Relaxed structures from a DFT study of Ir on Ti's site in PbTiO3 (P4mm)

They can include metastable forms and reference structures, such as a clean host or a free molecule. Learned potentials proposed many of the starting structures, and made any amorphous part.

A periodic cell (1 Ir, 36 O, 12 Pb and 11 Ti atoms, charge -1), relaxed in DD-RSH-CAM with forces of up to 0.15 eV/Å left:
60
Lattice="7.6846 -3.8423 4.4826 3.8423 7.6846 -4.4826 -3.8423 7.6846 4.4826" pbc="T T T"
Pb 3.799 7.633 -4.272
O 3.811 5.72 -2.772
Ti 5.785 5.728 -2.356
O 5.772 5.724 -0.634
O 1.897 5.779 -0.599
O 1.881 9.635 -0.632
O 1.901 1.896 -0.448
Pb 3.916 7.784 0.046
Pb 7.583 7.802 0.028
Pb 3.95 11.413 0.029
Pb -0.072 3.908 0.188
Pb 3.886 3.912 0.164
Pb 7.69 3.857 0.155
Pb -0.033 7.721 0.19
Pb 0 11.488 0.2
O 3.877 5.805 1.65
O 7.673 5.777 1.637
O 1.919 7.72 1.646
O 5.78 7.722 1.625
O 3.863 9.609 1.642
O 1.917 -0.121 1.697
O 5.791 -0.039 1.696
O -0.121 1.933 1.702
O 3.96 1.911 1.691
O 7.695 1.891 1.681
O 9.568 3.821 1.705
O 5.793 3.859 1.678
O 1.934 3.967 1.685
O -0.023 5.803 1.699
O 1.906 11.491 1.677
Ir 1.925 1.926 1.78
O -0.032 9.597 1.764
Ti 5.769 1.92 2.134
Ti 1.947 5.795 2.109
Ti 5.788 5.789 2.108
Ti 9.576 5.794 2.128
Ti 1.927 9.602 2.15
Ti 5.77 9.606 2.144
Ti 9.585 1.905 2.179
Ti -1.952 9.573 2.283
O 1.957 1.973 3.792
O 1.951 5.804 3.835
O 5.796 5.807 3.81
O 5.784 9.596 3.848
O 5.753 -1.964 3.861
O 5.779 1.925 3.858
O -1.96 5.745 3.866
O 1.972 9.582 3.854
Pb 3.736 3.737 4.523
Pb 0.056 7.601 4.66
Pb 3.87 7.626 4.679
O 3.829 1.946 6.123
O 1.934 3.824 6.124
O 5.733 0.045 6.163
O 5.758 3.869 6.25
O 0.029 5.725 6.164
O 3.861 5.749 6.243
O 5.744 7.638 6.258
Ti 5.745 1.937 6.644
Ti 1.935 5.737 6.642

A periodic cell (1 Ir, 36 O, 12 Pb and 11 Ti atoms, charge -2, net moment 1 μB), relaxed in DD-RSH-CAM:
60
Lattice="7.6846 -3.8423 4.4826 3.8423 7.6846 -4.4826 -3.8423 7.6846 4.4826" pbc="T T T"
Pb 3.822 7.668 -4.313
O 3.826 5.717 -2.814
Ti 5.767 5.727 -2.319
O 1.892 1.895 -0.749
O 1.925 5.71 -0.657
O 5.726 5.709 -0.597
O 1.94 9.613 -0.62
Pb 0.018 7.679 0.14
Pb 3.96 7.809 0.112
Pb 7.576 7.802 0.121
Pb 3.943 11.416 0.107
Pb 0.003 11.542 0.121
Pb -0.015 3.833 0.2
Pb 7.691 3.84 0.162
Pb 3.828 3.87 0.242
O -0.004 9.611 1.622
O 1.895 -0.127 1.744
O 5.799 -0.002 1.691
O -0.118 1.908 1.707
O 7.693 1.907 1.653
O 5.801 3.845 1.715
O 9.575 3.821 1.679
O 0.011 5.805 1.68
O 3.868 5.78 1.73
O 7.677 5.761 1.682
O 1.914 7.709 1.676
O 5.777 7.655 1.74
O 3.804 9.61 1.735
O 1.908 11.513 1.666
O 3.956 1.918 1.831
O 1.921 3.968 1.783
Ir 1.913 1.917 1.931
Ti 9.605 1.898 2.123
Ti 9.591 5.782 2.142
Ti 1.885 9.612 2.144
Ti 5.762 9.618 2.057
Ti 5.768 1.909 2.181
Ti 1.93 5.799 2.174
Ti 5.777 5.756 2.176
O -1.886 5.817 3.842
O 5.792 9.637 3.806
O 5.812 -1.91 3.859
O 5.83 1.881 3.908
O 1.886 5.825 3.896
O 5.802 5.767 3.887
O 1.869 9.62 3.852
O 1.911 1.921 4.398
Pb 3.707 3.716 4.567
Pb 3.834 7.689 4.609
Pb -0.036 7.654 4.705
O 5.773 3.834 6.104
O 3.827 5.767 6.103
O 5.751 7.684 6.089
O 5.758 0.027 6.184
O 3.883 1.935 6.191
O 1.929 3.884 6.2
O 0.015 5.753 6.207
Ti 5.734 5.738 6.522
Ti 5.787 1.942 6.615
Ti 1.931 5.779 6.632

A periodic cell (1 Ir, 36 O, 12 Pb and 11 Ti atoms, charge -3), relaxed in DD-RSH-CAM with forces of up to 0.11 eV/Å left:
60
Lattice="7.6846 -3.8423 4.4826 3.8423 7.6846 -4.4826 -3.8423 7.6846 4.4826" pbc="T T T"
Pb 3.845 7.704 -4.36
O 3.851 5.713 -2.84
Ti 5.768 5.755 -2.287
O 1.943 5.651 -0.741
O 5.724 5.751 -0.562
O 2.017 9.606 -0.619
Pb 0.076 7.621 0.09
Pb 0.024 11.579 0.083
Pb 0.052 3.759 0.17
Pb 7.685 3.848 0.178
Pb 3.991 7.827 0.162
Pb 7.588 7.769 0.192
O 5.681 9.584 0.168
Pb 3.926 11.436 0.176
Pb 3.73 3.799 0.289
O 0.016 9.608 1.521
O 7.695 1.92 1.614
O 5.806 0.027 1.673
O -0.087 1.902 1.688
O 5.815 3.841 1.734
O 9.582 3.839 1.67
O 0.048 5.798 1.658
O 7.692 5.77 1.691
O 1.914 7.71 1.702
O 1.908 11.525 1.669
O 1.876 -0.117 1.779
O 3.869 5.779 1.783
O 5.783 7.638 1.85
Ir 1.952 1.934 1.882
O 1.942 3.977 1.891
O 3.773 9.614 1.881
O 3.973 1.942 2.017
Ti 9.624 1.888 2.034
Ti 9.639 5.775 2.141
Ti 5.747 9.62 2.118
Ti 5.774 1.898 2.218
Ti 5.764 5.732 2.203
Ti 1.923 5.797 2.23
Ti 1.85 9.62 2.154
O -2.018 9.461 3.465
O 5.867 -1.847 3.82
O -1.839 5.89 3.788
O 5.927 1.824 3.945
O 5.806 5.721 3.916
O 1.732 9.642 3.866
O 5.83 9.68 3.913
O 1.84 5.831 3.95
Pb 3.636 3.655 4.541
Pb 3.776 7.724 4.563
Pb -0.195 7.798 4.687
O 5.787 3.785 5.944
O 3.789 5.767 5.96
O 5.752 7.69 5.978
O 5.784 0.015 6.179
O 3.897 1.924 6.232
O -0.002 5.763 6.24
O 1.925 3.901 6.261
Ti 5.716 5.711 6.282
Ti 5.817 1.942 6.554
Ti 1.913 5.815 6.585

A periodic cell (36 O, 12 Pb and 12 Ti atoms), relaxed in DD-RSH-CAM with forces of up to 0.12 eV/Å left:
60
Lattice="7.6846 -3.8423 4.4826 3.8423 7.6846 -4.4826 -3.8423 7.6846 4.4826" pbc="T T T"
Pb 3.829 7.681 -4.322
O 3.84 5.768 -2.798
Ti 5.757 5.771 -2.32
O 1.92 1.934 -0.632
O 1.931 5.771 -0.618
O 5.758 5.763 -0.615
O 1.917 9.618 -0.632
Pb -0.006 7.704 0.149
Pb 0.004 3.837 0.166
Pb 3.834 3.846 0.171
Pb 7.678 3.854 0.164
Pb 3.834 7.684 0.159
Pb 7.689 7.698 0.158
Pb -0.01 11.534 0.155
Pb 3.832 11.532 0.158
O 1.912 0.005 1.709
O 5.752 0.007 1.692
O -0.006 1.931 1.692
O 3.831 1.927 1.703
O 7.679 1.924 1.705
O 1.913 3.849 1.696
O 5.756 3.842 1.699
O 9.605 3.847 1.685
O -0.006 5.774 1.678
O 3.837 5.773 1.697
O 7.677 5.759 1.687
O 1.912 7.694 1.677
O 5.761 7.69 1.695
O -0.006 9.608 1.682
O 3.838 9.611 1.693
O 1.913 11.537 1.688
Ti 1.909 5.776 2.143
Ti 5.758 5.774 2.15
Ti 9.601 5.771 2.143
Ti 1.916 9.614 2.149
Ti 5.757 9.615 2.143
Ti 1.913 1.916 2.16
Ti 5.753 1.93 2.159
Ti 9.599 1.926 2.16
O -1.928 5.764 3.843
O 5.782 9.629 3.849
O 5.763 -1.933 3.857
O 1.92 1.925 3.867
O 5.748 1.933 3.867
O 1.901 5.796 3.852
O 5.764 5.773 3.855
O 1.918 9.601 3.854
Pb 3.839 3.848 4.636
Pb 0.004 7.678 4.647
Pb 3.821 7.691 4.652
O 5.752 0.002 6.164
O 3.835 1.93 6.152
O 1.916 3.853 6.162
O 5.756 3.851 6.159
O -0.01 5.77 6.171
O 3.831 5.774 6.169
O 5.758 7.697 6.176
Ti 5.76 1.929 6.619
Ti 1.916 5.762 6.633
Ti 5.76 5.773 6.631

A periodic cell (1 Ir, 36 O, 12 Pb and 11 Ti atoms, charge +4, net moment 1 μB), relaxed in HSE06 with forces of up to 0.34 eV/Å left:
60
Lattice="7.6846 -3.8423 4.4826 3.8423 7.6846 -4.4826 -3.8423 7.6846 4.4826" pbc="T T T"
O 3.859 5.777 -2.772
Ti 5.753 5.697 -2.362
O 1.892 5.773 -0.579
O 5.757 5.765 -0.643
O 1.899 9.613 -0.643
O 1.937 1.931 -0.389
Pb 3.945 3.958 0.02
Pb 7.694 3.851 0.127
Pb 3.829 7.72 0.111
Pb 7.665 7.686 0.137
Pb -0.049 7.751 0.121
Pb 3.829 11.502 0.143
Pb -0.161 3.994 0.205
Pb -0.025 11.462 0.167
O 1.958 0.033 1.526
O 3.815 1.874 1.542
O 0.036 1.959 1.534
O 1.881 3.818 1.536
O 1.914 7.699 1.649
O 5.756 -0.015 1.673
Ir 1.926 1.925 1.711
O 7.705 1.915 1.685
O 5.735 3.818 1.69
O 9.625 3.852 1.688
O 3.806 5.75 1.673
O -0.014 5.754 1.65
O 7.662 5.767 1.685
O 5.745 7.696 1.687
O 3.846 9.593 1.702
O 1.935 11.51 1.736
O -0.021 9.601 1.786
Ti 5.876 1.929 2.097
Ti 9.523 5.745 2.127
Ti 1.91 5.868 2.086
Ti 9.622 1.913 2.185
Ti 5.731 5.778 2.151
Ti 1.929 9.59 2.198
Ti 5.746 9.58 2.219
Ti -1.895 9.622 2.308
O 1.929 1.925 3.502
O 5.895 1.825 3.841
O 1.804 5.915 3.83
O 5.769 -1.888 3.926
O -1.87 5.762 3.922
O 5.748 5.765 3.864
O 1.92 9.52 3.919
O 5.769 9.58 3.944
Pb 7.576 11.404 4.518
Pb 3.913 7.639 4.628
Pb 3.876 3.87 4.711
Pb 0.168 7.538 4.7
O 5.769 0.013 6.144
O 0.017 5.773 6.144
O 3.832 1.926 6.206
O 1.923 3.834 6.215
O 5.747 3.865 6.243
O 3.869 5.743 6.25
O 5.776 7.651 6.286
Ti 5.735 1.957 6.688
Ti 1.966 5.73 6.69
